Computed values

* Mn6ZnInC2 (P4/mmm): PBEsol cell volume per atom 11.2 A^3/atom
* H2HfWO6 (R-3): PET-OMAD-S (machine-learned potential) cell volume per atom 8.9 A^3/atom
* YPb2TaO6 (Amm2), +4.5% uniaxial strain along [010]: PBE cell volume per atom 16.6 A^3/atom
* AgCuCl$_2$ (#115): vdW-DF-cx (remark: doubtful: it relaxed to a cell whose proportions differ from the given one's by over 8%) cell volume per atom 18.8 A^3/atom
* Ni$_2$NBr (#115): PBEsol cell volume per atom 14.5 A^3/atom
* Y$_2$HfZrO$_7$ (#8): PBEsol cell volume per atom 16.0 A^3/atom
* rock salt GeSe: r2SCAN cell volume per atom 22.1 A^3/atom; vs expt.: GeSe (Pnma): volume = 22.91 Å³/atom (diffraction)
* glaserite K$_3$NaS$_2$O$_8$, at 10 GPa: PBE cell volume per atom 12.6 A^3/atom; vs expt.: K3NaS2O8 (P-3m1) at ambient pressure: volume = 14.59 Å³/atom (diffraction)
* PbO (Pmn21), -1.6% biaxial strain in the (010) plane: rev-vdW-DF2 cell volume per atom 18.7 A^3/atom; vs expt.: unstrained PbO (P4/nmm): volume = 19.65 Å³/atom (30 K, diffraction)
* RuNbO$_4$ (#65), +0.8% uniaxial deformation along [100]: MACE-MPA-0 (machine-learned potential) cell volume per atom 11.7 A^3/atom
* Zr2TiNiSi4 (Pm), -1.5% biaxial strain in the (100) plane: MACE-MPA-0 (machine-learned potential) cell volume per atom 15.2 A^3/atom
* NaCuClI (#160), at 2 GPa: LDA cell volume per atom 22.9 A^3/atom
* W$_2$S$_3$Te (#156), ordering with P3m1 symmetry, 20% of pairs unlike: LDA cell volume per atom 18.7 A^3/atom
* WMoC$_2$ (#194): PET-OMat-S (machine-learned potential) cell volume per atom 10.5 A^3/atom
* spinel ZnCr$_2$O$_4$, under biaxial strain of +2.4% in the (001) plane: MACE-MPA-0 (machine-learned potential) (remark: not the ground state) cell volume per atom 11.1 A^3/atom; vs expt.: unstrained ZnCr2O4 (Fd-3m): volume = 10.32 Å³/atom (298 K, diffraction)
* RbHg$_2$AsSe (#119): PBE cell volume per atom 35.7 A^3/atom
* Al$_2$TeSe (#160): SevenNet-l3i5+D3(BJ) (machine-learned potential) cell volume per atom 28.5 A^3/atom
* Sr$_2$HfTiO$_6$ (#225), under biaxial strain of -1% in the (001) plane: PET-OMAD-S (machine-learned potential) cell volume per atom 12.5 A^3/atom
* TiCoGe (#189), under biaxial strain of +1.2% in the (11-20) plane: PET-OMat-S (machine-learned potential) cell volume per atom 13.9 A^3/atom
* CSi$_3$ (#160): GFN1-xTB (tight binding) cell volume per atom 16.3 A^3/atom
* Ge$_2$Si (#156): r2SCAN cell volume per atom 21.9 A^3/atom
* Ca4Fe3C5 (C2/m): PBE cell volume per atom 16.0 A^3/atom
* MnRuPt$_2$Ni$_4$ (#25): PET-OMat-S (machine-learned potential) cell volume per atom 12.8 A^3/atom
* PbCuOS (Pmmm): SevenNet-0 (machine-learned potential) cell volume per atom 17.7 A^3/atom
* Li2NbBiO6 (R3), +3.6% biaxial strain in the (0001) plane: MACE-MPA-0 (machine-learned potential) cell volume per atom 13.3 A^3/atom
* gamma-WO$_3$, -0.8% uniaxial deformation along [001]: PBE (remark: doubtful: the cells may differ in a second way, such as a distortion that only some of them made, so their differences needn't come from the stated change) cell volume per atom 14.3 A^3/atom; vs expt.: unstrained WO3 (P21/c): volume = 13.24 Å³/atom (diffraction)
* Cu$_7$Al (#10): PBE cell volume per atom 12.3 A^3/atom
* InAlP$_2$ (#216): PBEsol cell volume per atom 22.8 A^3/atom
* SrAg$_2$ (#227): MACE-MPA-0 (machine-learned potential) cell volume per atom 25.2 A^3/atom; vs expt.: SrAg2 (Imma): volume = 25.57 Å³/atom (diffraction)
* MnTe (#194), under biaxial strain of +1.2% in the (0001) plane: LDA cell volume per atom 17.6 A^3/atom; vs expt.: unstrained MnTe (Fm-3m): volume = 26.73 Å³/atom (diffraction)
* PtAuRuAl (Pmmm), at 9 GPa: PBEsol cell volume per atom 14.2 A^3/atom
* In$_2$GaPAs$_2$ (#71), at 2 GPa: r2SCAN cell volume per atom 20.5 A^3/atom